[rVV10] trigonal WZrS2Se2 (space group P3m1, trigonal): lowest optical phonon at the zone centre (negative if imaginary) = 19.67 cm⁻¹
[PBEsol+U] Ge3CO8 (space group P1), on the lattice of Si3CO8: theoretical smallest direct gap = 4.013 eV
[PET-MAD-S 1.6 (machine-learned potential)] orthorhombic Pd2B (space group Pnnm, orthorhombic), under biaxial strain of -1.2% in the (100) plane: volume = 12.6 Å³ per atom [experiment: unstrained Pd2B (Pnnm): volume = 12.47 Å³/atom (diffraction)]
[revTPSS] cubic Sr6TiO8 (space group Fm-3m, cubic): theoretical band gap = 3.47 eV